Simulation summary

formula & symmetry & system & expt. & method & remark & result \\
\hline
ordered W0.5Mo0.5O3 & - & 2D sheet & - & r2SCAN meta-GGA & - & electron effective mass 0.54 m_e \\
Rh-Al compound RhAl3 & Pm-3m, No. 221 & - & - & r2SCAN meta-GGA & - & volume 14 Å³/atom \\
hexagonal CrSi2 & - & - & highest zone-centre phonon = 456 cm⁻¹ (the highest Raman-active mode, at 295 K, by Raman spectroscopy, on a single crystal) & r2SCAN meta-GGA & without LO-TO splitting & highest zone-center phonon 490 cm-1 \\
scandium gallium germanide (Sc3GaGe) & Pm-3m, No. 221 & - & - & GGA-PBE & - & shear modulus (Hill average) 36.57 GPa; Young's modulus (Hill average) 90.61 GPa; elastic constant C11 167.1 GPa; elastic constant C12 3.16 GPa; elastic constant C44 19.83 GPa; Poisson's ratio (Hill average) 0.239 \\
rutile GeO2 & P42/mnm & +2% biaxial strain in the (001) plane & unstrained GeO2 (P42/mnm): volume = 9.26 Å³/atom (diffraction) & rigid-ion Morse (force field) & - & volume 10 Å³/atom \\
CaFCl & P63/mmc & +2% biaxial strain in the (11-20) plane & - & r2SCAN meta-GGA & - & static dielectric constant 27 \\
Co-Al compound CoAl7 & Pmmm, No. 47 & +1.5% biaxial strain in the (001) plane & - & MEAM (force field) & - & energy relative to the unstrained cell 3.055 meV/atom; mean in-plane stress, positive in tension 2.126 GPa \\
ordered AgIn0.5Ga0.5S2 & I-4, No. 82 & +1.8% shear strain between [001] and [100] & - & PET-OMAD-S (machine-learned potential) & - & energy relative to the unstrained cell 0.508 meV/atom; shear stress 0.409 GPa \\